formula	symmetry	case	functional	result	lab value
ordered Mg<sub>0.25</sub>Cd<sub>0.75</sub>S	R3m, no. 160	-3% biaxial strain in the (10-10) plane	r2SCAN	theoretical smallest direct gap 1.849 eV	-
vacancy-ordered double perovskite Cs2HfBr6	Fm-3m	-	r2SCAN	theoretical smallest direct gap 3.697 eV	-
Ni<sub>2</sub>YBaSi<sub>2</sub>	P4mm, no. 99	-	PBEsol	theoretical band gap 0.00 eV	-
zinc-blende GaN	F-43m, no. 216	at 12 GPa	HSEsol	volume 10.6 Å³/atom	GaN (P63mc) at ambient pressure: volume 11.52 Å³/atom (diffraction)
SrBaGe	F-43m, no. 216	-	PBEsol	lowest optical phonon at the zone centre (negative if imaginary) 96.10 cm⁻¹	-
V<sub>5</sub>ZrO<sub>3</sub>	P31m, no. 157	on the lattice of ZrAg5O3	vdW-DF2	net magnetic moment 1.14 μB/atom	-
AlNb<sub>2</sub>	I4/mmm, no. 139	on the lattice of Nb2In	r2SCAN	theoretical band gap 0.00 eV	unstrained AlNb2 (P42/mnm): band gap 0 eV (a metal, no gap)
InV<sub>3</sub>	Pm-3n, no. 223	-	HSE06	lowest optical phonon at the zone centre (negative if imaginary) 61.49 cm⁻¹	-